According to DFT-r2SCAN, O4TeZn (space group Pbcn) has a m*h,b of 0.81 m₀, a hole effective mass along the a axis of 2.0 m₀ and a c-axis hole mass mh,c of 9.7 m₀.

At the DFT-r2SCAN level, CaIrO5Zn (space group C2/c) shows an average electron effective mass of 2.10 m₀.

At the r²SCAN+rVV10 level, C24H28F10N2O6 (space group P-1) shows an average electron effective mass of 2.00 m₀.

At the DFT-r2SCAN level, Y3RhSn3Ge2 (space group P-62m) shows an unscreened Drude plasma frequency ħω_p of 3.80 eV, a lowest principal unscreened plasma frequency of 3.21 eV, a lowest plasmon energy of 14.59 eV, a −ε′/ε″ (633 nm) of 0.11, a solar absorptivity of the opaque material of 44 % and a visible light transmittance of a 10 nm film of 24 %.

At the DFT-r2SCAN level, Co3Ni (space group P21/m) shows an E_f of 0.00 eV per atom.

At the DFT-r2SCAN level, As3Ca2O2Sc4 (space group I4/mmm) shows a C11 of 180 GPa, a C12 of 82.1 GPa, a C13 of 40.4 GPa, a C33 of 147 GPa, a C44 of 51.1 GPa and a C66 of 51.4 GPa.

At the DFT-r2SCAN level, CuGaSn (space group R-3m) shows an average volume of copper atoms by Bader partitioning of 15.3 Å^3, an average volume of gallium atoms by Bader partitioning of 17.9 Å^3 and an average volume of tin atoms by Bader partitioning of 23.7 Å^3.

According to r²SCAN+U, Cr3KO5 (space group C2/m) has an E_above_hull of 0.0 meV per atom and a theoretical density of 4.47 g/cm^3.

At the DFT-r2SCAN level, Al3CHf3 (space group Fd-3m) shows a Hf-site Vzz of -39.6 ×10²¹ V/m², an EFG asymmetry parameter η at the Hf site of 0.02, a Hf quadrupolar coupling constant CQ (absolute value) of 3223 MHz, a highest NQR transition frequency for Hf of 691 MHz, a C-site Vzz of -0.60 ×10²¹ V/m² and an EFG asymmetry parameter η at the C site of 0.00.

At the DFT-r2SCAN level, CRh3Sm (space group Pm-3m) shows a reflectance at 450 nm of 52 %, a reflectance at 550 nm of 55 %, a reflectance at 633 nm of 49 % and a reflectance at 650 nm of 49 %.

At the DFT-r2SCAN level, AuCu3-type YTl3 (space group Pm-3m) shows a volume of 26.5 Å³ per atom. Experimentally, it has a volume of 25.71 Å³/atom (diffraction).

According to DFT-r2SCAN, Rh12Si6Sr (space group R-3m) has an unscreened Drude plasma frequency ħω_p of 3.19 eV, a lowest plasmon energy of 19.32 eV, a solar absorptivity of the opaque material of 44 %, a visible light transmittance of a 10 nm film of 27 %, a hyperbolic bandwidth of 0.00 eV and a ⟨ε2^inter⟩ (800–2500 nm) of 36.